DFT results

At the HSE06+D3(BJ) level, ordered InSBr0.5I0.5 [Pmm2] (remark: doubtful) shows an electron band mass of 0.64 m₀. At the r²SCAN level, AlN [P4_2/mnm] (at 12 GPa) shows a volume of 10 Å³/atom. In experiments on AlN (P63mc) at ambient pressure, the volume is 10.43 Å³/atom (diffraction). At the DD-RSH-CAM+SOC level, PbHgZn2S4 [R3m] (on the lattice of CdHgZn2S4) shows a computed min. direct gap of 2.254 eV. According to LDA, Y5InN6 [P2/m] (remark: doubtful: it includes the strain energy of another functional's geometry) has a formation enthalpy of -1.8 eV per atom. At the LDA level, SrCuAsF [P4/nmm] shows a D(E) averaged from about 0.2 eV below to about 0.2 eV above E_F of 0.385 states/eV per atom. According to r²SCAN, AgAlS2 [P3m1] (+1% biaxial strain in the (10-10) plane) (remark: without LO-TO splitting) has an ω_max(Γ) of 440 cm⁻¹. According to r²SCAN, RbSnSe2F [P2_1/m] has a volume of 27 Å³/atom. At the RS-DDH level, Ca2CO4 [Pnma] (on the lattice of Ca2SiO4) shows a computed min. direct gap of 6.598 eV.